Simulation summary

According to PBE, ordered K$_{0.5}$Na$_{0.5}$Cl (space group P-3m1, trigonal) (+0.75% biaxial strain in the (0001) plane) (remark: without LO-TO splitting) has a highest-frequency Γ mode without LO–TO splitting of 195 cm⁻¹.
According to PBEsol, C$_2$SiTi (space group R3m, rhombohedral) (on the lattice of ZrSiC2) has a mean nearest-neighbour distance of 2.013 Å and a Ti-site bond length averaged over the 4 nearest neighbours of 2.095 Å.
At the LDA level, ZrSnSe4 (space group C2/m) (+2% uniaxial strain along [001]) shows a volume of 24.4 Å3/atom.
According to PBEsol+D3(BJ), CdMgO$_4$Zn$_2$ (space group Amm2, orthorhombic) (+1.2% biaxial strain in the (001) plane) has a hole effective mass (harmonic mean over directions) of 0.466 m0.
Experimentally, GeN2Zn (Pna21) has a band gap of 3.2 eV. At the PBE0@PBE level, orthorhombic GeN$_2$Zn (space group Pna2$_1$, orthorhombic) shows a computed smallest direct gap of 3.618 eV.
When Au (Fm-3m) is measured, the volume is 16.88 Å³/atom (293 K, diffraction). At the PET-MAD-S 1.6 (machine-learned potential) level, Au shows a volume of 17.8 Å3/atom.
According to PBEsol, Cu$_6$Pt (space group R-3m, rhombohedral) (at 10 GPa) has a volume of 11.5 Å3/atom.
Experiment gives unstrained Mg4Ta2O9 (P-3c1) a = 5.163, c = 14.035 Å (single crystal, single-crystal X-ray diffraction). According to r²SCAN, corundum-type Mg4Ta2O9 (space group P-3c1) (-2.4% biaxial strain in the (11-20) plane) has a unit cell dimension a of 5.082 Å, a cell length c of 13.69 Å, a calculated density of 6.413 g/cc, a mean nearest-neighbour distance of 1.947 Å, a shortest Ta nearest-neighbour distance of 1.892 Å and a maximum first-shell bond length around tantalum of 2.114 Å.